{"formula": "MgCdCu2O4", "sg": "P4mm", "xc": "r2SCAN", "remark": "doubtful", "c-axis lattice parameter [Å]": 6.998}
{"formula": "HgZn3Se2Te2", "sg": "No. 6", "xc": "PBEsol", "computed energy gap [eV]": 0.17}
{"formula": "MgBi", "sg": "No. 187", "case": "-1% biaxial strain in the (0001) plane", "xc": "LDA", "remark": "without LO-TO splitting", "highest Γ-point phonon frequency [cm-1]": 208}
{"formula": "tetragonal LaOCl", "case": "-3% biaxial strain in the (001) plane", "xc": "CHGNet 0.3.0+D3(BJ) (machine-learned potential)", "volume [Å3/atom]": 18.9, "experimental value": "unstrained LaOCl (P4/nmm): volume 19.46 Å³/atom (diffraction)"}
{"formula": "rock-salt CaS", "xc": "LDA", "computed energy gap [eV]": 1.98, "experimental value": "band gap 4.41 eV"}
{"formula": "ZrN", "sg": "P63/mmc", "case": "-0.8% biaxial strain in the (0001) plane", "xc": "r2SCAN", "remark": "doubtful", "average band velocity magnitude at E_F [10⁵ m/s]": 4.732}
{"formula": "GeSSe", "sg": "Cc", "xc": "LDA", "volume [Å3/atom]": 23.5}
{"formula": "Ge2Al2Te5", "sg": "P-3m1", "xc": "LDA", "formation energy from the elements [eV atom⁻¹]": -0.24}
{"formula": "Zn2SnGeO6", "sg": "No. 146", "case": "at 8 GPa", "xc": "rigid-ion Morse (force field)", "volume [Å3/atom]": 10.0}
{"formula": "Ni3Cu3In2", "sg": "No. 166", "xc": "PET-OMat-S (machine-learned potential)", "volume [Å3/atom]": 13.6}
{"formula": "WMoSTe3", "sg": "No. 44", "case": "-3% biaxial strain in the (010) plane, other dimensions held", "xc": "LDA", "strain energy E_s [meV atom⁻¹]": 27.52, "average in-plane stress (σ_xx + σ_yy)/2 (tensile > 0) [GPa]": -6.941}
{"formula": "Sn3Si3P8", "sg": "No. 174", "xc": "PET-OMat-S (machine-learned potential)", "min. optical phonon freq. at Γ (imag. as negative) [cm-1]": -104.4}
{"formula": "TaVC2", "sg": "No. 186", "xc": "PET-MAD-S 1.6 (machine-learned potential)", "formation energy from the elements [eV atom⁻¹]": -0.23}
{"formula": "ScInSn", "sg": "No. 216", "xc": "r2SCAN", "remark": "without LO-TO splitting", "highest Γ-point phonon frequency [cm-1]": 160}
{"formula": "YMn3Nb3Ge6", "sg": "P6mm", "xc": "r2SCAN", "remark": "doubtful: it includes the strain energy of another functional's geometry", "formation energy from the elements [eV atom⁻¹]": -0.32}
{"formula": "ZrNbO4", "sg": "No. 115", "xc": "SevenNet-0 (machine-learned potential)", "VRH shear modulus G [GPa]": 45.73, "VRH Young's modulus [GPa]": 123.5, "elastic modulus C11 [GPa]": 261.2, "elastic modulus C12 [GPa]": 184.1, "elastic modulus C13 [GPa]": 60.00, "elastic modulus C33 [GPa]": 182.5}